Relaxed structures from a DFT study of interstitial Li in MoSe2 (P63/mmc)

They can include metastable forms and reference structures, such as a clean host or a free molecule. Learned potentials proposed many of the starting structures, and made any amorphous part.

A periodic cell (LiMo18Se36, charge +1), relaxed in r2SCAN+rVV10:
55
Lattice="9.916 0 0 4.958 8.5875 0 0 0 13.0926" pbc="T T T"
Li 14.857 8.573 0.016
Se 1.67 0.973 1.683
Se 4.961 0.963 1.661
Se 8.247 0.978 1.683
Se 3.309 3.823 1.661
Se 6.613 3.823 1.659
Se 9.92 3.826 1.662
Se 4.961 6.652 1.686
Se 8.268 6.685 1.66
Se 11.57 6.685 1.661
Mo 3.312 1.915 3.321
Mo 6.598 1.917 3.322
Mo 9.912 1.919 3.329
Mo 4.956 4.756 3.325
Mo 8.26 4.773 3.319
Mo 11.568 4.772 3.32
Mo 6.614 7.629 3.327
Mo 9.913 7.636 3.318
Mo 13.213 7.631 3.326
Se 1.66 0.961 4.978
Se 4.96 0.96 4.98
Se 8.261 0.962 4.979
Se 3.307 3.82 4.984
Se 6.617 3.822 4.983
Se 9.918 3.828 4.98
Se 4.96 6.678 4.979
Se 8.268 6.684 4.978
Se 11.569 6.686 4.979
Se 3.306 1.905 8.106
Se 6.606 1.906 8.106
Se 9.914 1.908 8.106
Se 4.956 4.763 8.107
Se 8.26 4.766 8.104
Se 11.565 4.766 8.103
Se 6.613 7.625 8.107
Se 9.913 7.628 8.104
Se 13.215 7.626 8.109
Mo 1.663 0.957 9.758
Mo 4.962 0.953 9.766
Mo 8.259 0.959 9.758
Mo 3.306 3.817 9.766
Mo 6.614 3.816 9.766
Mo 9.919 3.828 9.763
Mo 4.962 6.67 9.759
Mo 8.276 6.672 9.765
Mo 11.56 6.671 9.764
Se 3.304 1.904 11.422
Se 6.607 1.905 11.424
Se 9.915 1.926 11.4
Se 4.955 4.761 11.423
Se 8.261 4.764 11.426
Se 11.565 4.765 11.425
Se 6.628 7.617 11.402
Se 9.914 7.626 11.424
Se 13.2 7.618 11.399

A periodic cell (LiMo18Se36, charge +1), relaxed in r2SCAN+rVV10 with forces of up to 0.31 eV/Å left:
55
Lattice="9.916 0 0 4.958 8.5875 0 0 0 13.0926" pbc="T T T"
Se 1.651 0.991 1.52
Se 4.965 0.985 1.519
Se 8.267 0.993 1.524
Se 3.308 3.857 1.515
Se 6.622 3.858 1.52
Se 9.924 3.856 1.52
Se 4.961 6.735 1.516
Se 8.27 6.718 1.52
Se 11.576 6.716 1.521
Mo 3.3 1.939 3.166
Mo 6.617 1.94 3.173
Mo 9.916 1.946 3.182
Mo 4.961 4.814 3.165
Mo 8.278 4.813 3.177
Mo 11.567 4.809 3.178
Mo 6.614 7.669 3.18
Mo 9.92 7.654 3.178
Mo 13.219 7.67 3.182
Se 1.657 0.994 4.838
Se 4.952 0.969 4.816
Se 8.267 0.995 4.84
Se 3.312 3.858 4.809
Se 6.636 3.874 4.812
Se 9.926 3.858 4.839
Se 4.964 6.718 4.836
Se 8.27 6.717 4.84
Se 11.576 6.713 4.844
Li 5.137 2.893 6.485
Se 9.899 1.916 8.135
Se 8.245 4.78 8.136
Se 11.549 4.781 8.136
Se 6.592 7.644 8.135
Se 9.897 7.642 8.136
Se 13.205 7.643 8.133
Se 3.268 1.91 8.156
Se 6.609 1.9 8.17
Se 4.929 4.803 8.161
Mo 1.631 0.962 9.797
Mo 4.938 0.958 9.806
Mo 8.263 0.958 9.799
Mo 3.282 3.831 9.806
Mo 6.601 3.835 9.806
Mo 9.9 3.828 9.793
Mo 4.943 6.704 9.798
Mo 8.248 6.691 9.793
Mo 11.556 6.694 9.793
Se 3.282 1.914 11.458
Se 6.598 1.914 11.455
Se 9.901 1.918 11.456
Se 4.94 4.785 11.456
Se 8.249 4.782 11.454
Se 11.547 4.783 11.453
Se 6.594 7.642 11.454
Se 9.898 7.637 11.454
Se 13.205 7.641 11.457

A periodic cell (LiMo38Se76, charge +1), relaxed in r2SCAN+rVV10:
115
Lattice="-11.5687 -8.5875 0 -13.2214 5.725 0 -6.6107 0 -13.0926" pbc="T T T"
Li -6.623 -0.01 -13.08
Se -24.795 -4.765 -11.455
Se -21.491 -4.762 -11.453
Se -14.866 -4.761 -11.453
Se -26.434 -1.903 -11.452
Se -23.138 -1.905 -11.456
Se -19.832 -1.911 -11.455
Se -16.525 -1.91 -11.456
Se -13.219 -1.901 -11.456
Se -21.487 0.948 -11.453
Se -18.178 0.946 -11.453
Se -24.786 0.96 -11.455
Se -14.879 0.958 -11.456
Se -11.579 0.961 -11.453
Se -16.505 -7.618 -11.422
Se -18.179 -4.768 -11.449
Se -9.917 -1.905 -11.449
Se -8.285 0.97 -11.42
Se -19.832 3.794 -11.42
Se -16.527 3.819 -11.449
Mo -18.179 -6.667 -9.776
Mo -14.858 -6.666 -9.787
Mo -26.444 -3.811 -9.791
Mo -23.141 -3.811 -9.794
Mo -19.833 -3.816 -9.791
Mo -16.524 -3.815 -9.792
Mo -13.218 -3.809 -9.795
Mo -21.486 -0.955 -9.794
Mo -18.178 -0.957 -9.795
Mo -14.874 -0.951 -9.796
Mo -8.272 -0.955 -9.776
Mo -24.787 -0.95 -9.794
Mo -11.569 -0.947 -9.792
Mo -23.136 1.911 -9.792
Mo -19.832 1.891 -9.787
Mo -16.53 1.909 -9.792
Mo -13.227 1.913 -9.795
Mo -9.934 1.922 -9.787
Mo -18.172 4.769 -9.776
Se -16.518 -7.625 -8.126
Se -21.491 -4.762 -8.131
Se -18.178 -4.762 -8.127
Se -14.866 -4.761 -8.131
Se -11.567 -4.766 -8.135
Se -26.434 -1.902 -8.13
Se -23.137 -1.905 -8.134
Se -19.832 -1.907 -8.135
Se -16.524 -1.906 -8.135
Se -13.221 -1.901 -8.136
Se -9.922 -1.907 -8.127
Se -21.487 0.949 -8.131
Se -18.178 0.947 -8.131
Se -14.877 0.955 -8.136
Se -11.578 0.961 -8.131
Se -8.272 0.963 -8.126
Se -19.833 3.809 -8.126
Se -16.523 3.816 -8.127
Se -13.224 3.821 -8.135
Se -18.178 -6.684 -4.957
Se -14.879 -6.678 -4.965
Se -11.569 -6.671 -4.967
Se -23.129 -3.825 -4.967
Se -19.823 -3.824 -4.961
Se -16.525 -3.818 -4.957
Se -13.224 -3.81 -4.961
Se -9.915 -3.812 -4.961
Se -21.479 -0.955 -4.965
Se -18.18 -0.961 -4.957
Se -14.877 -0.957 -4.957
Se -11.57 -0.956 -4.957
Se -8.265 -0.958 -4.958
Se -4.967 -0.96 -4.962
Se -19.835 1.903 -4.957
Se -16.535 1.898 -4.961
Se -13.223 1.898 -4.965
Se -9.911 1.899 -4.962
Se -14.884 4.763 -4.966
Mo -13.229 -7.631 -3.317
Mo -21.468 -4.784 -3.306
Mo -18.174 -4.776 -3.298
Mo -14.872 -4.772 -3.3
Mo -11.569 -4.754 -3.305
Mo -8.266 -4.774 -3.301
Mo -23.13 -1.907 -3.317
Mo -19.832 -1.915 -3.3
Mo -16.527 -1.912 -3.296
Mo -13.223 -1.906 -3.297
Mo -9.915 -1.908 -3.298
Mo -6.615 -1.913 -3.298
Mo -18.184 0.946 -3.298
Mo -8.261 0.948 -3.298
Mo -4.957 0.949 -3.301
Mo -14.877 0.952 -3.3
Mo -11.568 0.953 -3.301
Mo -16.544 3.803 -3.306
Mo -13.221 3.804 -3.317
Se -11.568 -6.658 -1.671
Se -23.117 -3.831 -1.672
Se -14.895 4.756 -1.673
Se -14.874 -6.682 -1.644
Se -19.823 -3.824 -1.64
Se -16.522 -3.821 -1.636
Se -13.224 -3.81 -1.639
Se -9.914 -3.811 -1.639
Se -6.615 -3.822 -1.637
Se -21.485 -0.958 -1.644
Se -18.183 -0.962 -1.636
Se -14.876 -0.953 -1.636
Se -11.569 -0.952 -1.637
Se -8.264 -0.957 -1.636
Se -4.967 -0.96 -1.64
Se -16.535 1.899 -1.639
Se -13.222 1.906 -1.644
Se -9.91 1.9 -1.639
Se -6.607 1.902 -1.638

A periodic cell (LiMo38Se76, charge +1), relaxed in r2SCAN+rVV10 with forces of up to 0.10 eV/Å left:
115
Lattice="-11.5687 -8.5875 0 -13.2214 5.725 0 -6.6107 0 -13.0926" pbc="T T T"
Se -16.524 -7.623 -11.495
Se -24.777 -4.774 -11.49
Se -21.478 -4.761 -11.484
Se -18.184 -4.752 -11.489
Se -14.879 -4.751 -11.498
Se -26.434 -1.911 -11.5
Se -23.121 -1.901 -11.497
Se -19.824 -1.892 -11.483
Se -16.527 -1.886 -11.489
Se -13.212 -1.888 -11.494
Se -9.896 -1.885 -11.49
Se -24.77 0.975 -11.5
Se -21.462 0.973 -11.491
Se -18.169 0.968 -11.483
Se -14.865 0.964 -11.483
Se -11.556 0.964 -11.482
Se -8.254 0.972 -11.484
Se -19.818 3.832 -11.484
Se -16.519 3.817 -11.489
Mo -24.774 -0.948 -9.852
Mo -18.171 -6.661 -9.828
Mo -14.874 -6.671 -9.849
Mo -26.432 -3.827 -9.837
Mo -23.132 -3.806 -9.829
Mo -19.832 -3.801 -9.824
Mo -16.537 -3.794 -9.835
Mo -13.216 -3.796 -9.849
Mo -21.479 -0.936 -9.829
Mo -18.175 -0.937 -9.822
Mo -14.867 -0.946 -9.827
Mo -11.557 -0.946 -9.827
Mo -8.249 -0.935 -9.824
Mo -23.108 1.933 -9.837
Mo -19.818 1.924 -9.823
Mo -16.518 1.916 -9.822
Mo -13.21 1.912 -9.822
Mo -9.908 1.921 -9.822
Mo -18.165 4.785 -9.828
Se -16.514 -7.616 -8.173
Se -21.482 -4.756 -8.164
Se -18.18 -4.752 -8.168
Se -14.891 -4.747 -8.2
Se -11.536 -4.745 -8.209
Se -26.434 -1.922 -8.207
Se -23.131 -1.894 -8.175
Se -19.83 -1.891 -8.165
Se -16.524 -1.891 -8.167
Se -13.212 -1.901 -8.173
Se -9.897 -1.889 -8.168
Se -21.468 0.972 -8.168
Se -18.17 0.968 -8.161
Se -14.863 0.96 -8.163
Se -11.556 0.959 -8.163
Se -8.249 0.973 -8.164
Se -19.816 3.835 -8.165
Se -16.516 3.822 -8.167
Se -13.209 3.819 -8.168
Li -13.158 -5.719 -6.551
Se -18.2 -6.696 -4.93
Se -14.905 -6.701 -4.897
Se -11.559 -6.707 -4.884
Se -23.145 -3.833 -4.928
Se -19.841 -3.832 -4.932
Se -16.537 -3.831 -4.923
Se -13.239 -3.803 -4.889
Se -9.935 -3.833 -4.92
Se -21.49 -0.971 -4.927
Se -18.187 -0.969 -4.932
Se -14.89 -0.956 -4.928
Se -11.583 -0.959 -4.929
Se -8.285 -0.972 -4.932
Se -4.981 -0.973 -4.929
Se -19.852 1.89 -4.931
Se -16.544 1.902 -4.933
Se -13.237 1.904 -4.932
Se -9.93 1.896 -4.936
Se -14.89 4.763 -4.923
Mo -21.495 -4.787 -3.274
Mo -18.191 -4.787 -3.27
Mo -8.278 -4.788 -3.266
Mo -23.129 -1.932 -3.257
Mo -19.838 -1.923 -3.272
Mo -16.536 -1.919 -3.268
Mo -13.236 -1.897 -3.26
Mo -9.935 -1.92 -3.267
Mo -6.63 -1.925 -3.273
Mo -18.193 0.942 -3.274
Mo -11.581 0.948 -3.274
Mo -8.281 0.94 -3.275
Mo -4.987 0.933 -3.263
Mo -14.89 0.95 -3.273
Mo -16.544 3.807 -3.269
Mo -13.233 3.81 -3.268
Mo -13.237 -7.654 -3.246
Mo -14.896 -4.779 -3.247
Mo -11.575 -4.777 -3.244
Se -14.901 -6.698 -1.597
Se -11.571 -6.699 -1.595
Se -23.142 -3.839 -1.606
Se -19.843 -3.833 -1.614
Se -16.549 -3.825 -1.601
Se -13.238 -3.813 -1.596
Se -9.924 -3.825 -1.599
Se -6.623 -3.832 -1.612
Se -21.484 -0.972 -1.604
Se -18.19 -0.965 -1.612
Se -14.891 -0.952 -1.607
Se -11.582 -0.953 -1.606
Se -8.28 -0.967 -1.613
Se -4.982 -0.974 -1.609
Se -16.544 1.898 -1.613
Se -13.235 1.899 -1.614
Se -9.93 1.895 -1.614
Se -6.635 1.891 -1.609
Se -14.891 4.75 -1.601

A periodic cell (LiMo18Se36, charge +1), relaxed in r2SCAN+rVV10:
55
Lattice="9.916 0 0 4.958 8.5875 0 0 0 13.0926" pbc="T T T"
Se 1.649 0.973 1.679
Se 4.96 0.971 1.675
Se 8.273 0.975 1.68
Se 3.304 3.841 1.681
Se 6.62 3.841 1.681
Se 4.963 6.699 1.673
Se 8.265 6.691 1.68
Se 11.574 6.69 1.681
Se 9.922 3.833 1.841
Mo 3.299 1.925 3.334
Mo 6.614 1.925 3.333
Mo 4.958 4.781 3.331
Mo 9.916 7.64 3.335
Mo 6.616 7.651 3.332
Mo 13.217 7.651 3.332
Mo 9.916 1.884 3.377
Mo 8.232 4.804 3.377
Mo 11.6 4.803 3.377
Se 1.671 0.959 5.007
Se 4.96 0.97 4.98
Se 8.249 0.959 5.007
Se 3.328 3.829 5.005
Se 6.595 3.827 5.007
Se 9.919 3.833 5.019
Se 4.962 6.698 4.981
Se 8.263 6.715 5.008
Se 11.577 6.715 5.007
Se 3.29 1.932 8.064
Se 6.578 1.929 8.062
Se 9.893 1.937 8.074
Se 4.936 4.804 8.061
Se 8.24 4.8 8.071
Se 11.546 4.8 8.072
Se 6.586 7.663 8.061
Se 9.895 7.67 8.062
Se 13.202 7.662 8.065
Mo 1.65 0.979 9.72
Mo 4.938 0.984 9.736
Mo 8.226 0.981 9.72
Mo 3.301 3.836 9.718
Mo 6.576 3.835 9.716
Mo 9.897 3.849 9.724
Mo 4.941 6.712 9.729
Mo 8.246 6.731 9.718
Mo 11.547 6.729 9.719
Se 8.178 4.834 11.348
Se 3.286 1.934 11.392
Se 6.584 1.934 11.391
Se 9.893 1.871 11.354
Se 4.936 4.793 11.383
Se 11.604 4.83 11.352
Se 6.592 7.664 11.388
Se 9.893 7.663 11.392
Se 13.195 7.663 11.385
Li 9.87 3.853 12.664

A periodic cell (LiMo18Se36, charge +1), relaxed in HSE06 with forces of up to 0.14 eV/Å left:
55
Lattice="9.916 0 0 4.958 8.5875 0 0 0 13.0926" pbc="T T T"
Li 14.857 8.573 0.016
Se 1.669 0.971 1.705
Se 4.96 0.962 1.682
Se 8.246 0.977 1.704
Se 3.308 3.822 1.683
Se 6.612 3.822 1.681
Se 9.919 3.825 1.684
Se 4.96 6.652 1.707
Se 8.266 6.684 1.681
Se 11.569 6.684 1.683
Mo 3.312 1.915 3.321
Mo 6.598 1.917 3.322
Mo 9.913 1.919 3.329
Mo 4.956 4.756 3.325
Mo 8.261 4.773 3.319
Mo 11.569 4.773 3.32
Mo 6.614 7.63 3.327
Mo 9.913 7.636 3.318
Mo 13.213 7.631 3.326
Se 1.659 0.96 4.956
Se 4.959 0.959 4.958
Se 8.259 0.961 4.958
Se 3.305 3.819 4.962
Se 6.615 3.821 4.962
Se 9.917 3.827 4.958
Se 4.959 6.677 4.958
Se 8.267 6.683 4.957
Se 11.568 6.684 4.957
Se 3.307 1.906 8.128
Se 6.607 1.907 8.127
Se 9.916 1.909 8.128
Se 4.957 4.764 8.128
Se 8.261 4.767 8.126
Se 11.566 4.766 8.124
Se 6.614 7.626 8.128
Se 9.914 7.629 8.126
Se 13.216 7.627 8.13
Mo 1.662 0.957 9.758
Mo 4.962 0.953 9.766
Mo 8.258 0.959 9.758
Mo 3.306 3.817 9.766
Mo 6.614 3.816 9.766
Mo 9.918 3.828 9.763
Mo 4.962 6.67 9.759
Mo 8.275 6.672 9.765
Mo 11.56 6.671 9.764
Se 3.306 1.905 11.401
Se 6.608 1.906 11.403
Se 9.916 1.927 11.379
Se 4.956 4.762 11.401
Se 8.262 4.765 11.405
Se 11.566 4.766 11.403
Se 6.63 7.618 11.38
Se 9.915 7.627 11.403
Se 13.201 7.619 11.377

A periodic cell (LiMo18Se36, net moment 1 μB), relaxed in HSE06:
55
Lattice="9.916 0 0 4.958 8.5875 0 0 0 13.0926" pbc="T T T"
Li 14.862 8.578 0.009
Se 1.666 0.967 1.699
Se 4.961 0.961 1.677
Se 8.251 0.968 1.699
Se 3.309 3.824 1.675
Se 6.611 3.822 1.673
Se 9.914 3.823 1.677
Se 4.959 6.666 1.697
Se 8.263 6.68 1.681
Se 11.564 6.681 1.682
Mo 3.318 1.924 3.317
Mo 6.6 1.922 3.318
Mo 9.914 1.924 3.326
Mo 4.96 4.761 3.318
Mo 8.258 4.767 3.317
Mo 11.567 4.764 3.316
Mo 6.612 7.629 3.326
Mo 9.907 7.638 3.317
Mo 13.208 7.627 3.326
Se 1.66 0.961 4.956
Se 4.963 0.961 4.957
Se 8.263 0.961 4.958
Se 3.312 3.823 4.959
Se 6.612 3.821 4.961
Se 9.916 3.825 4.957
Se 4.961 6.68 4.96
Se 8.267 6.678 4.957
Se 11.564 6.679 4.955
Se 3.31 1.909 8.131
Se 6.607 1.91 8.128
Se 9.913 1.908 8.125
Se 4.958 4.763 8.128
Se 8.262 4.766 8.126
Se 11.561 4.764 8.128
Se 6.611 7.627 8.127
Se 9.912 7.627 8.129
Se 13.214 7.627 8.129
Mo 4.966 0.95 9.769
Mo 1.665 0.96 9.759
Mo 8.262 0.96 9.759
Mo 3.307 3.823 9.77
Mo 6.615 3.82 9.769
Mo 9.915 3.824 9.768
Mo 4.961 6.665 9.759
Mo 8.273 6.668 9.768
Mo 11.556 6.665 9.768
Se 3.309 1.906 11.404
Se 6.611 1.908 11.405
Se 9.916 1.919 11.39
Se 4.96 4.765 11.408
Se 8.263 4.766 11.412
Se 11.565 4.764 11.411
Se 6.622 7.622 11.388
Se 9.914 7.627 11.409
Se 13.208 7.622 11.385

A periodic cell (LiMo18Se36, charge +1), relaxed in DD-RSH-CAM with forces of up to 0.14 eV/Å left:
55
Lattice="9.916 0 0 4.958 8.5875 0 0 0 13.0926" pbc="T T T"
Li 14.857 8.573 0.016
Se 1.669 0.972 1.704
Se 4.96 0.962 1.681
Se 8.246 0.977 1.704
Se 3.308 3.822 1.682
Se 6.612 3.822 1.68
Se 9.919 3.825 1.683
Se 4.96 6.652 1.706
Se 8.266 6.685 1.681
Se 11.569 6.684 1.682
Mo 3.312 1.915 3.321
Mo 6.598 1.917 3.322
Mo 9.912 1.919 3.329
Mo 4.956 4.756 3.325
Mo 8.261 4.773 3.319
Mo 11.568 4.772 3.32
Mo 6.614 7.629 3.327
Mo 9.913 7.636 3.318
Mo 13.213 7.631 3.326
Se 1.659 0.96 4.957
Se 4.959 0.959 4.959
Se 8.259 0.961 4.959
Se 3.305 3.819 4.963
Se 6.615 3.821 4.962
Se 9.917 3.827 4.959
Se 4.959 6.677 4.958
Se 8.267 6.683 4.957
Se 11.568 6.685 4.958
Se 3.307 1.906 8.127
Se 6.607 1.907 8.126
Se 9.915 1.909 8.127
Se 4.957 4.764 8.128
Se 8.261 4.767 8.125
Se 11.566 4.766 8.124
Se 6.614 7.626 8.128
Se 9.914 7.629 8.125
Se 13.216 7.627 8.13
Mo 1.662 0.957 9.758
Mo 4.962 0.953 9.766
Mo 8.259 0.959 9.758
Mo 3.306 3.817 9.766
Mo 6.614 3.816 9.766
Mo 9.918 3.828 9.763
Mo 4.962 6.67 9.759
Mo 8.276 6.672 9.765
Mo 11.56 6.671 9.764
Se 3.306 1.905 11.401
Se 6.608 1.905 11.403
Se 9.916 1.927 11.379
Se 4.956 4.762 11.402
Se 8.262 4.765 11.406
Se 11.566 4.766 11.404
Se 6.63 7.618 11.381
Se 9.915 7.627 11.403
Se 13.201 7.619 11.378

A periodic cell (LiMo18Se36, net moment 1 μB), relaxed in DD-RSH-CAM:
55
Lattice="9.916 0 0 4.958 8.5875 0 0 0 13.0926" pbc="T T T"
Li 14.862 8.578 0.009
Se 1.666 0.967 1.698
Se 4.961 0.962 1.676
Se 8.252 0.969 1.699
Se 3.309 3.824 1.674
Se 6.611 3.822 1.672
Se 9.914 3.823 1.676
Se 4.959 6.667 1.697
Se 8.263 6.68 1.68
Se 11.564 6.682 1.681
Mo 3.318 1.923 3.317
Mo 6.6 1.921 3.318
Mo 9.914 1.924 3.326
Mo 4.96 4.761 3.318
Mo 8.258 4.767 3.317
Mo 11.567 4.764 3.316
Mo 6.613 7.629 3.326
Mo 9.907 7.638 3.317
Mo 13.207 7.627 3.326
Se 1.66 0.961 4.957
Se 4.963 0.961 4.958
Se 8.264 0.961 4.959
Se 3.312 3.824 4.959
Se 6.612 3.821 4.962
Se 9.916 3.826 4.958
Se 4.961 6.68 4.961
Se 8.267 6.678 4.958
Se 11.564 6.679 4.956
Se 3.31 1.909 8.13
Se 6.607 1.91 8.127
Se 9.913 1.908 8.124
Se 4.958 4.763 8.127
Se 8.262 4.766 8.125
Se 11.561 4.764 8.127
Se 6.611 7.627 8.126
Se 9.911 7.627 8.128
Se 13.214 7.627 8.128
Mo 4.967 0.95 9.769
Mo 1.665 0.96 9.759
Mo 8.262 0.96 9.759
Mo 3.307 3.823 9.77
Mo 6.615 3.82 9.769
Mo 9.915 3.824 9.768
Mo 4.961 6.665 9.759
Mo 8.273 6.668 9.768
Mo 11.556 6.665 9.768
Se 3.309 1.906 11.404
Se 6.611 1.908 11.406
Se 9.916 1.918 11.39
Se 4.96 4.765 11.409
Se 8.262 4.766 11.413
Se 11.565 4.764 11.412
Se 6.621 7.622 11.388
Se 9.913 7.626 11.409
Se 13.208 7.621 11.385
